Simulation summary

Formula, Symmetry, System, Functional, Result, expt.
intermetallic CrAu4, No. 87, spins up-up-down, LDA (VWN), electronic DOS in a window of about ±0.4 eV centered on the Fermi energy 0.532 states/eV per atom; near-EF spin polarization 11.78 %; maximum local spin moment 3.438 Bohr magnetons; magnetic energy difference ΔE vs. the FM-start calculation -17.85 meV per Cr atom, "CrAu4 (Au4X structure, I4/m): ordered moment 3.2 μB (for Cr, literature magnetic measurement)"
magnesium titanium oxide (MgTi2O4), No. 227, "+2.4% uniaxial strain along [111], other dimensions held", PBEsol, electronic DOS in a window of about ±0.4 eV centered on the Fermi energy 0.602 states/eV per atom; energy relative to the unstrained structure 4.897 meV atom⁻¹; uniaxial tensile stress (negative in compression) 6.461 GPa, -